1. Zn2PBr [P3m1, trigonal]: PBE+D3(BJ) B0 37 GPa
2. Al2GaBNP3 [Amm2]: PBEsol volume per atom 15.5 Å³ per atom
3. Cs2ClBr [R-3m, rhombohedral], point defect Se_Br, substitution level 1/7: PBE0 calculated max. energy gap near EF 2.632 eV, calculated gap between the highest occupied and lowest unoccupied levels 2.396 eV, net spin magnetization integrated over the cell 1 μ_B, highest spin moment of any atom 0.514 μ_B
4. WS2 [P63/mmc, hexagonal], free-standing 2D crystal, 2-layer-thick film: PBE+D3(BJ) energy of cleavage 0.58 J m⁻²
5. In3AlGa2N6 [Cm]: HSE06+D4 calculated energy gap 1.53 eV
6. YGa3 [P63/mmc, hexagonal]: PBE (remark: doubtful: it includes the strain energy of another functional's geometry) heat of formation -0.53 eV atom⁻¹
7. V2S2SeTe [P3m1, trigonal], point defect Sc_V (next to 3 Se and 3 Te), dopant: Sc, 12.5%: LDA electronic density of states near the Fermi level (within about 0.4 eV) 0.777 states/eV per atom, spin polarization near the Fermi level 1.90 %, net spin magnetization integrated over the cell 3.555 μ_B, highest spin moment of any atom 0.804 μ_B
8. PdZnAl4 [I422, tetragonal], point defect Sn_Zn, substitution level 1/4: PBE electronic density of states near the Fermi level (within about 0.4 eV) 0.323 states/eV per atom
9. CSi5 [P3m1, trigonal], point defect V_Si^{×} (site 1 of 5), periodic cell with 24 atoms: PBEsol (remark: doubtful) electronic density of states near the Fermi level (within about 0.4 eV) 0.243 states/eV per atom
10. CdZnGeO4 [Pmma, orthorhombic]: MACE-MPA-0+D3(BJ) (machine-learned potential) B0 148 GPa
11. GeHfSn4N8 [Pm, monoclinic]: PBE (remark: doubtful) harmonic average of the effective mass of holes over crystal directions 1.677 m₀
12. TiBrCl [P4/nmm, tetragonal]: TPSS highest spin moment of any atom 1.703 μ_B
13. 2H-AlN: PBE heat of formation -1.41 eV atom⁻¹; vs expt.: formation enthalpy -318.4 kJ/mol (wurtzite, 300 K)
14. Janus SnSSe [P3m1, trigonal], free-standing 2D crystal, 1 monolayer: r²SCAN+D3(BJ) (remark: doubtful) E_vac − E_VBM 6.36 eV
15. Co2NiSi6 [I4/mmm, tetragonal], (100) surface, 7.6 Å thick: PBEsol (remark: doubtful: it includes the strain energy of another functional's geometry) surface energy 1.90 J m⁻²
16. Pt2SSe3 [P3m1, trigonal], point defect I_Se (site 3 of 3), dopant: I, 16.7%: PBE+D3(BJ) electronic density of states near the Fermi level (within about 0.4 eV) 0.357 states/eV per atom
17. GaB5As6 [Pmm2], neutral Ga-on-As antisite (site 3 of 4), 24-atom cell, from the pure elements: vdW-DF-cx (remark: doubtful: it includes the strain energy of another functional's geometry) formation energy 1.98 eV
18. CdZn2SeTe2 [P3m1]: PBE+D3 (remark: doubtful: the gap is so narrow that the bands may be inverted) me* 0.06 m₀
19. MgGeN2 [R-3m, rhombohedral]: r2SCAN cell length a 2.960 angstrom, c-axis length 14.87 angstrom
20. HfZrSi2O8 [Imm2]: PBEsol maximum phonon frequency at Γ (simulation cell) 885.3 cm⁻¹
21. WMoSe4 [Pmmn], neutral W vacancy, 24-atom cell: rev-vdW-DF2 (remark: doubtful) net spin magnetization integrated over the cell 0.278 μ_B, highest spin moment of any atom 0.057 μ_B
22. LuAl3O6 [R3], neutral Lu vacancy, 40-atom cell: r2SCAN calculated max. energy gap near EF 5.074 eV, calculated gap between the highest occupied and lowest unoccupied levels 0.280 eV
23. CdNi2Br6 [C2/m, monoclinic], free-standing 2D crystal, 1 monolayer: rev-vdW-DF2 E_vac − E_VBM 6.31 eV
24. Sr2GaTaO6 [I4/m, tetragonal], (100) surface, 11.1 Å thick: HSE03 calculated energy gap 4.47 eV
25. tetragonal perovskite SrRuO3 [I4/mcm, tetragonal]: PBEsol electronic density of states near the Fermi level (within about 0.4 eV) 0.576 states/eV per atom, spin polarization near the Fermi level -16.90 %, highest spin moment of any atom 0.840 μ_B; vs expt.: SrRuO3 (Pnma): ordered moment 1.4 μB (for Ru, neutron powder diffraction)
26. PbZnS2 [R3m, rhombohedral], point defect As_S (3-fold site), substitution level 1/14: optB88-vdW (remark: doubtful) net spin magnetization integrated over the cell 0.481 μ_B, highest spin moment of any atom 0.262 μ_B
27. PbSbS2Br [C2/m, monoclinic], (100) surface, 13.7 Å thick: PBE0@PBE E_vac − E_VBM 6.19 eV
28. baddeleyite-type HfO2: r2SCAN calculated energy gap 4.59 eV; vs expt.: band gap 5.7 eV (monoclinic)
29. α-ThSi2, point defect La_Th, dopant: La, 10%: r²SCAN+SOC electronic density of states near the Fermi level (within about 0.4 eV) 0.613 states/eV per atom
30. Zr2Sn2S5Se3 [Cm], neutral S vacancy (site 3 of 3), 24-atom cell, from the pure elements: SCAN (remark: doubtful: it includes the strain energy of another functional's geometry) formation energy 1.52 eV
31. Zr6CN3 [R3, rhombohedral], point defect B_N (site 1 of 3), substitution level 1/9: PBE electronic density of states near the Fermi level (within about 0.4 eV) 0.591 states/eV per atom
32. C15 TaV2, point defect Vac_V^{×}, periodic cell with 24 atoms: r2SCAN (remark: doubtful) electronic density of states near the Fermi level (within about 0.4 eV) 0.984 states/eV per atom